Hg3HfCl6 (space group P-1) | HSE06+D3 | calculated band gap: 2.7 eV
orthorhombic K2BiH (space group Pnma) | G0W0 with spin-orbit coupling | calculated band gap: 1.5 eV
orthorhombic InSBr (space group Pmmn) | optB86b-vdW | calculated band gap: 1.6 eV
monoclinic CsTlTi2O5 (space group Cm), start: r²SCAN | GW (G0W0 from r2SCAN) | calculated band gap: 4.7 eV
Li3Sb (space group Fm-3m) | HSE06 | calculated band gap: 1.2 eV; vs experimental value: band gap = 1.25 eV (β)
rhombohedral Lu2CI2 (space group R-3m) | DD-r2SCANH with spin-orbit coupling | calculated band gap: 1.1 eV
Hf4C3Cl2 (space group P-3m1) | r2SCAN+rVV10 | calculated band gap: 0.0 eV
orthorhombic Zn(CN)(NH2) (space group Pmc2_1) | HSE06 | calculated band gap: 4.7 eV
orthorhombic RhReAs2Te2 (space group P2_12_12) | HSE06 | calculated band gap: 0.9 eV
tetragonal SrSn2Br2F4 (space group I4/mmm) | HSE06 | calculated band gap: 3.0 eV
vysotskite (PdS) | r2SCAN+rVV10 | calculated band gap: 0.2 eV; vs experimental value: optical gap = 1.6 eV (at an unstated temperature)
anti-Ruddlesden-Popper Na4OI2 | HSE06 | calculated band gap: 3.7 eV
tetragonal LaIr2Si2N (space group I4/mmm) | r2SCAN | calculated band gap: 0.0 eV
tetragonal Cd3ZnTe4 (space group I-42m) | DD-r2SCANH with spin-orbit coupling | calculated band gap: 1.7 eV
monoclinic TaTe2 (space group C2/m) | r2SCAN | calculated band gap: 0.0 eV; vs experimental value: band gap = 0 eV (metallic, no gap)
KGeH3 (space group R3m) | HSE06 | calculated band gap: 3.6 eV
Cs2PtH6 (space group Fm-3m) | r2SCAN+D3 | calculated band gap: 4.2 eV
trigonal CuAsTe2 (space group P3m1) | HSE06 | calculated band gap: 0.9 eV
cubic CsK2Sb | DD-r2SCANH with spin-orbit coupling | calculated band gap: 2.2 eV; vs experimental value: band gap = 1.0 eV (cubic, p-type photocathode)
orthorhombic GaSnO(BO3) (space group Pmn2_1) | HSE06 | calculated band gap: 3.8 eV
Li3AgTe4 (space group Pnma) | r2SCAN+rVV10 | calculated band gap: 1.2 eV
Li2BeZnSb2 (space group P-4m2) | HSE06 | calculated band gap: 1.1 eV
trigonal Cs3Sn2Br9 (space group P3m1) | HSE06 | calculated band gap: 1.2 eV
monoclinic In2TiO5 (space group C2) | optB86b-vdW | calculated band gap: 1.5 eV
monoclinic GaTeI (space group P2_1/c) | r2SCAN+D4 | calculated band gap: 2.0 eV
hexagonal KPd3As4 (space group P6/mmm) | r2SCAN | calculated band gap: 0.0 eV
Sb5O7I (space group P-62c) | HSE06 | calculated band gap: 3.5 eV; vs experimental value: Sb5O7I (2MC, P21/c): optical gap = 3.3 eV (single crystal, 298 K, optical absorption edge)
elpasolite Cs2LiLaCl6 (space group Fm-3m) | an optimally tuned hybrid with spin-orbit coupling | calculated band gap: 8.3 eV
rhombohedral SrCaO2 (space group R-3m) | HSE06 | calculated band gap: 4.9 eV
RbHSe (space group R3m) | DD-r2SCANH with spin-orbit coupling | calculated band gap: 5.0 eV
tetragonal LaSbO2Se (space group I4mm) | r2SCAN | calculated band gap: 1.6 eV
orthorhombic LiCdVO4 (space group Cmcm) | HSE06 | calculated band gap: 4.5 eV